Simulation summary

Sc4AsSb2Bi [P2/m, no. 10] by r2SCAN -> lowest optical phonon frequency at Γ (imaginary shown as negative) 73.32 cm⁻¹
Mg4ZnS5 [R-3m] by r2SCAN -> mass density 3.093 g/cm³, nearest-neighbor distance averaged over all atoms 2.582 angstrom, length of lattice vector a 3.661 angstrom, cell parameter along the c axis 44.79 angstrom, ⟨d⟩ from the S site to its 6 NNs 2.588 angstrom
alpha-quartz GeO2 [P3121], +1.5% biaxial strain in the (0001) plane by HSE06 (remark: without LO-TO splitting) -> top zone-centre optical mode 974 cm⁻¹; vs experiment: unstrained GeO2 (P3121): highest zone-centre phonon 960 cm⁻¹ (Raman)
In4SSe [C2/m] by vdW-DF-cx -> mean atomic volume 26.9 Å^3/atom
AgZn2AlSe3S [Cm] by PET-MAD-S 1.6 (machine-learned potential) -> shear sound speed (polycrystalline) 2.191 km s⁻¹, Debye temperature derived from elastic moduli 257.9 K
CrS2 [Pa-3, no. 205] by r2SCAN -> mass density 4.016 g/cm³, nearest-neighbor distance averaged over all atoms 2.386 angstrom, length of lattice vector a 5.770 angstrom, ⟨d⟩ from the Cr site to its 6 NNs 2.386 angstrom
Sc2Se3 [C2/m, no. 12] by r2SCAN0 -> calculated band gap 2.35 eV; vs experiment: Sc2Se3 (Fddd): band gap 2.13 eV
CrAl3 [I4/mmm, no. 139] by r2SCAN+rVV10 (remark: not the ground state) -> mean atomic volume 14.5 Å^3/atom